Simulation summary

Formula & Symmetry & System & Method & Remark & Result & lab value \\
\hline
HfTeSe4 & - & substitutional S on the Se site (next to 2 Hf and 1 Te) in a sheet, 1/24 substitution & HSE06 & - & calculated largest eigenvalue gap in the neighborhood of the Fermi level 1.533 eV; calculated highest occupied to lowest unoccupied eigenvalue gap 1.533 eV & - \\
orthorhombic SrHgGeSe4 & No. 40 & substitutional Cl on the Se site (site 1 of 3), 1/16 substitution & MS0 & - & calculated largest eigenvalue gap in the neighborhood of the Fermi level 1.077 eV; calculated highest occupied to lowest unoccupied eigenvalue gap 0.000 eV & undoped SrHgGeSe4 (Ama2): band gap 2.42 eV (powder) \\
Hg2Zn4SeTe5 & Cm & neutral Te-on-Hg antisite (next to 2 Se and 2 Te), 36-atom cell & r2SCAN & - & calculated largest eigenvalue gap in the neighborhood of the Fermi level 0.877 eV; calculated highest occupied to lowest unoccupied eigenvalue gap 0.877 eV & - \\
rhombohedral Ge11Si5 & No. 160 & substitutional Al on the Ge site (site 8 of 11), doped with 3.03% aluminum & HSE06 & - & calculated largest eigenvalue gap in the neighborhood of the Fermi level 0.858 eV; calculated highest occupied to lowest unoccupied eigenvalue gap 0.000 eV & - \\
orthorhombic BeZnSeTe & No. 25 & neutral Te self-interstitial, 32-atom simulation cell & PBEsol0 & - & calculated largest eigenvalue gap in the neighborhood of the Fermi level 2.847 eV; calculated highest occupied to lowest unoccupied eigenvalue gap 2.847 eV & - \\
In7P4As2Sb & Cm & - & r2SCAN50+SOC & - & calculated largest eigenvalue gap in the neighborhood of the Fermi level 1.933 eV; calculated highest occupied to lowest unoccupied eigenvalue gap 1.933 eV & - \\
HfGeO4 & I41/a & Pt substituting for Hf, 1 in 4 & r2SCAN & - & calculated largest eigenvalue gap in the neighborhood of the Fermi level 2.249 eV; calculated highest occupied to lowest unoccupied eigenvalue gap 2.249 eV & - \\
monoclinic Sn2S3Se & No. 5 & substitutional Sb on the S site (site 2 of 2), 1/18 substitution & PBEsol & doubtful & calculated largest eigenvalue gap in the neighborhood of the Fermi level 0.400 eV & - \\
triclinic ZnAl2Se3Te & No. 1 & substitutional Ag on the Zn site, 1/5 substitution & rMS-RPBEl & - & calculated largest eigenvalue gap in the neighborhood of the Fermi level 2.051 eV; calculated highest occupied to lowest unoccupied eigenvalue gap 0.141 eV & - \\
monoclinic In2GaBP4 & No. 6 & neutral In-site vacancy (site 2 of 2), 32-atom simulation cell & HSE06 & - & calculated largest eigenvalue gap in the neighborhood of the Fermi level 0.599 eV; calculated highest occupied to lowest unoccupied eigenvalue gap 0.000 eV & - \\
orthorhombic Zn4S2SeTe & No. 25 & neutral antisite Se on the S sublattice, 32-atom simulation cell & HSE06 & - & calculated largest eigenvalue gap in the neighborhood of the Fermi level 2.009 eV; calculated highest occupied to lowest unoccupied eigenvalue gap 2.009 eV & - \\
tetragonal CuGaSiSe4 & No. 82 & substitutional Cd on the Ga site, 1/5 substitution & HSE06 & - & calculated largest eigenvalue gap in the neighborhood of the Fermi level 2.522 eV; calculated highest occupied to lowest unoccupied eigenvalue gap 0.000 eV & - \\
orthorhombic Ag2CdGeS4 & No. 33 & substitutional Ga on the Cd site, 1/4 substitution & HSE06 & - & calculated largest eigenvalue gap in the neighborhood of the Fermi level 1.507 eV; calculated highest occupied to lowest unoccupied eigenvalue gap 0.000 eV & undoped Ag2CdGeS4 (Pna21): band gap 2.32 eV (UV/vis/NIR diffuse reflectance) \\
rhombohedral Rb5AgAs2 & No. 166 & substitutional Se on the As site, 1/8 substitution & r2SCAN & - & calculated largest eigenvalue gap in the neighborhood of the Fermi level 0.705 eV; calculated highest occupied to lowest unoccupied eigenvalue gap 0.000 eV & - \\
monoclinic In3Ga4AlSb8 & No. 8 & - & HSE06 & - & calculated largest eigenvalue gap in the neighborhood of the Fermi level 0.299 eV; calculated highest occupied to lowest unoccupied eigenvalue gap 0.299 eV & - \\
tetragonal Bi2O2Se (bismuth oxyselenide) & No. 139 & substitutional As on the Bi site, 1/18 substitution & r2SCAN & - & calculated largest eigenvalue gap in the neighborhood of the Fermi level 1.065 eV; calculated highest occupied to lowest unoccupied eigenvalue gap 1.065 eV & - \\
monoclinic Mg2Cd2SeTe3 & No. 5 & neutral Te-site vacancy (site 1 of 3), 32-atom simulation cell & DSH & - & calculated largest eigenvalue gap in the neighborhood of the Fermi level 2.496 eV; calculated highest occupied to lowest unoccupied eigenvalue gap 2.496 eV & - \\
orthorhombic Na2Ga2GeSe6 & No. 43 & neutral antisite Se on the Ge sublattice, 44-atom simulation cell & HSE06 & - & calculated largest eigenvalue gap in the neighborhood of the Fermi level 2.098 eV; calculated highest occupied to lowest unoccupied eigenvalue gap 2.098 eV & - \\
rhombohedral Ga3Al4P6Sb & No. 160 & - & HSE06 & - & calculated largest eigenvalue gap in the neighborhood of the Fermi level 0.463 eV; calculated highest occupied to lowest unoccupied eigenvalue gap 0.463 eV & - \\
orthorhombic Al4CO4 (aluminum tetraoxycarbide) & No. 36 & substitutional P on the O site (site 2 of 3), 1/16 substitution & PBEsol & doubtful & calculated largest eigenvalue gap in the neighborhood of the Fermi level 0.624 eV & - \\
cubic CsK2Sb (potassium cesium antimonide) & No. 225 & substitutional Rb on the Cs site, 1/8 substitution & HSE06 & - & calculated largest eigenvalue gap in the neighborhood of the Fermi level 1.526 eV; calculated highest occupied to lowest unoccupied eigenvalue gap 1.526 eV & CsK2Sb (cubic, AlCu2Mn type, Fm-3m): band gap 1.0 eV (p-type) \\
orthorhombic Cd3Hg3SeTe5 & No. 25 & neutral antisite Se on the Hg sublattice (site 2 of 3), 24-atom simulation cell & vdW-DF & - & calculated largest eigenvalue gap in the neighborhood of the Fermi level 0.529 eV; calculated highest occupied to lowest unoccupied eigenvalue gap 0.529 eV & - \\
Ga7AlP8 & Pm & - & PBE0 & - & calculated largest eigenvalue gap in the neighborhood of the Fermi level 2.867 eV; calculated highest occupied to lowest unoccupied eigenvalue gap 2.867 eV & - \\
monoclinic RbLaW2O8 (rubidium lanthanum tungstate) & No. 12 & substitutional Cl on the O site (site 4 of 5), 1/16 substitution & HSE06 & - & calculated largest eigenvalue gap in the neighborhood of the Fermi level 2.786 eV; calculated highest occupied to lowest unoccupied eigenvalue gap 2.220 eV; total spin magnetic moment of the cell 1 Bohr magnetons & - \\